DFT results

PET-OMAD-S (machine-learned potential) run on Sc2Ga3Al3N8 (Pm) finished: Voigt–Reuss–Hill shear modulus = 76.20 GPa, Young's modulus (Voigt–Reuss–Hill average) = 199.4 GPa, ν_H = 0.309, polycrystalline longitudinal sound velocity = 7.946 km/s, polycrystalline shear wave velocity = 4.180 km/s, Debye temperature (elastic) = 612.8 K
WC run on WMoSe4, sheet finished: calculated bandgap energy = 1.54 eV
PBE+D3(BJ) run on Ta2Mo2S5Se3 (Pm) (remark: doubtful) finished: average DOS within approximately ±0.4 eV of the Fermi level = 0.462 states/eV per atom
PET-OMat-S (machine-learned potential) run on cubic strontium titanate, uniaxial [001] strain of +0.5% finished: V/N = 12.3 Å³/atom; vs expt.: unstrained SrTiO3 (Pm-3m): volume = 11.91 Å³/atom (diffraction)